Calculated properties

* Co1 Cu2 Ni1 (11-20) (R-3m, no. 166), thickness t = 6.2 Å: optB88-vdW N(E) within ~0.2 eV of E_F 0.972 states/eV per atom, spin polarization around the Fermi energy -59.37 %, max. atomic spin moment m_s 1.794 μ_B
* C3 Fe1 La3 (001) (Cmcm, no. 63), thickness t = 10.9 Å: PET-OMat-S (machine-learned potential) specific surface energy 0.6 J/m²
* hexagonal YGaO3 (P6_3cm, no. 185), Mn_Ga, substituted fraction x = 1/6: HSE lattice parameter a 6.062 Å, lattice parameter c 11.56 Å, average distance from the dopant site to its 5 nearest neighbors 1.988 Å, relative change in volume per atom 0.133 %
* Eu1 Se2 (Immm, no. 71): r²SCAN magnetic moment 2.0 μB/atom; vs observed: Eu1 Se2 (tetragonal, I4/mcm): saturation moment per atom = 2.333 μB (single crystal, in a saturating field, 2 K, isothermal magnetisation)
* Ge3 Mo1 Ni2 (110) (Pmc2_1, no. 26), thickness t = 9.8 Å: HSE calculated E_gap 0.0 eV
* Cu4O3 (I41/amd), W substituting for Cu (4-fold site), 1 in 16: r²SCAN substitution energy -0.1 eV
* monoclinic ZnAs2, Ag_Zn (site 1 of 2), substituted fraction x = 1/16: AM05 calculated energy gap between occupied and unoccupied states 0.000 eV
* Y4P3Se (I4/mmm), Bi substituting for Y (next to 5 P and 1 Se), 1 in 16: r²SCAN-L (remark: doubtful: it includes the strain energy of another functional's geometry) substitution energy 4.5 eV
* Bi1 Ca1 (110) (P4/mmm, no. 123), thickness t = 5.2 Å: r²SCAN N(E) within ~0.2 eV of E_F 1.048 states/eV per atom
* ScHf5C6 (C2/m): HSE12s calculated E_gap 0.0 eV
* Sr5 Tl3 (Fmmm, no. 69), H_i (q = 0), 32-atom supercell: GGA-PBEsol N(E) within ~0.4 eV of E_F 1.068 states/eV per atom
* Al2 Co2 Ti1 (I4/mmm, no. 139), Hf_Ti, substituted fraction x = 1/5: WC total spin magnetic moment of the cell 12.98 μ_B, max. atomic spin moment m_s 1.307 μ_B
* Ga3 In4 Sb7 (Imm2, no. 44), V_Ga (q = 0) (site 2 of 3), 28-atom simulation cell, with respect to the elemental phases: r²SCAN (remark: doubtful) E_f 2.5 eV
* In1 Ni8 Sn2 (001) (Immm, no. 71), thickness t = 16.4 Å: HISS N(E) within ~0.2 eV of E_F 0.448 states/eV per atom
* Ti3B4 (Immm), Fe substituting for Ti (12-fold site), 16.7% Fe: HSE N(E) within ~0.4 eV of E_F 0.260 states/eV per atom, spin polarization around the Fermi energy 1.26 %, total spin magnetic moment of the cell 3.571 μ_B, max. atomic spin moment m_s 3.362 μ_B
* Pt8 Ta1 (001) (I4/mmm, no. 139), thickness t = 7.8 Å: DFT-LDA (remark: doubtful: it includes the strain energy of another functional's geometry) specific surface energy 2.9 J/m²
* Sr5Pb3O8 (Imm2): r²SCAN+rVV10 volume per atom 17 Å³ per atom
* ordered In0.5Ga0.5S0.5Se0.5 (C2/m, no. 12): HSE06+D3(BJ) calculated largest energy gap near the Fermi level 1.816 eV, calculated energy gap between occupied and unoccupied states 1.816 eV
* AuBiO2 (C2/m), neutral Bi-on-Au antisite (site 2 of 2), 32-atom cell, from the pure elements: HSE (remark: doubtful: it includes the strain energy of another functional's geometry) E_f 0.7 eV
* YSeO3F (P21/m), (010) surface, 14.0 Å film: HSE VBM depth below vacuum 7.5 eV
* Pt2 Rh1 Zn1 (Cmmm, no. 65): r²SCAN+SOC N(E) within ~0.4 eV of E_F 0.723 states/eV per atom
* La2Ir3AgSb4 (C222), Sn substituting for Sb (site 3 of 3), 1 in 12: HSE N(E) within ~0.4 eV of E_F 0.373 states/eV per atom
* Al2 Mg1 Zn2 (I4/mmm, no. 139), Ni_Zn, substituted fraction x = 1/10: r²SCAN lattice parameter a 3.855 Å, lattice parameter c 11.64 Å, average distance from the dopant site to its 5 nearest neighbors 2.395 Å, relative change in volume per atom -1.235 %
* Cu2 La3 Zn7 (C2/m, no. 12), Pd_Cu, substituted fraction x = 1/6: r²SCAN N(E) within ~0.4 eV of E_F 0.565 states/eV per atom
* Ga2 Ti1 Zr2 (P4/mbm, no. 127): BLYP (remark: doubtful: it includes the strain energy of another functional's geometry) E_f -0.4 eV atom⁻¹
* In2Si2O7 (Fd-3m): vdW-DF-C09 calculated largest energy gap near the Fermi level 1.894 eV, calculated energy gap between occupied and unoccupied states 1.894 eV
* Ca1 Ga4 O7 (C2/c, no. 15): MVS calculated largest energy gap near the Fermi level 3.722 eV, calculated energy gap between occupied and unoccupied states 3.722 eV
* orthorhombic ZnSiN2, Au_Si, substituted fraction x = 1/8: DFT-LDA total spin magnetic moment of the cell 2.977 μ_B, max. atomic spin moment m_s 0.762 μ_B
* brownmillerite-type Ca2Al2O5: GGA-PBEsol E_f -3.1 eV atom⁻¹; vs observed: Ca2Al2O5 (phase not stated): formation enthalpy = -707 kcal/mol, or -3.41 eV/atom (298 K)
* Ag2 In2 Pd1 Sc1 (I4/mmm, no. 139): OFR2 N(E) within ~0.4 eV of E_F 0.301 states/eV per atom
* ordered Ba0.5Sr0.5SnSe2 (P2/m, no. 10), P_Se (next to 1 Ba, 3 Sn and 2 Sr), substituted fraction x = 1/16: SevenNet-0 (machine-learned potential) substitution energy 1.1 eV
* Nb2 Pt1 Te6 (C2/m, no. 12): HSE N(E) within ~0.4 eV of E_F 0.220 states/eV per atom